DFT-PBEsol predicts that SnSi3Ge4 in I-42m (+3.6% shear strain between [001] and [110]) has an energy difference ΔE with respect to the unstrained lattice of 5.564 meV per atom and a σ_shear of 2.168 GPa. HSE06@PBE predicts that ordered Cd0.5Zn0.5Se in R3m has a calculated VBM–CBM gap of 1.69 eV. Experimentally, Cd0.5Zn0.5Se (alloy, F-43m) has a band gap of 2.1 eV (experimental value quoted from Adachi's 2009 compilation).